orthorhombic Cu2MoTi [Pmmm] by GGA-PBEsol -> E_f 0.07 eV atom⁻¹
L12 NbRh3 by GGA-PBE -> electronic density of states near the Fermi level (within about 0.2 eV) 0.592 states/eV per atom, Fermi velocity averaged over the Fermi surface 5.077 10⁵ m/s, G_Hill 148.6 GPa, E_VRH 372.9 GPa, c11 400.6 GPa, c12 180.3 GPa
zinc-blende CdSe by GGA-PBEsol -> c44 22.48 GPa, Poisson's ratio from the Hill-averaged bulk and shear moduli 0.367, longitudinal sound speed in the polycrystalline material 3.599 km/s, shear sound speed (polycrystalline) 1.650 km/s, θ_D from the mean sound velocity 181.7 K [observed: CdSe (P63mc): Poisson's ratio 0.37, longitudinal speed of sound 3.68 km/s (polycrystal, 295 K, ultrasonic pulse-echo), transverse speed of sound 1.622 km/s (polycrystal, 295 K, ultrasonic pulse-echo), Debye temperature 181 K]
cubic Ba2InO6Sb [Fm-3m] by r2SCAN meta-GGA -> D_calc 7.065 g/cc, average nearest-neighbor distance 2.196 Å, a 8.296 Å, mean bond length between the Sb site and its 6 nearest neighbours 1.990 Å [observed: a = 8.269 Å (cubic, doubled cell); Ba2InO6Sb (tetragonal): density 7.33 g/cm³]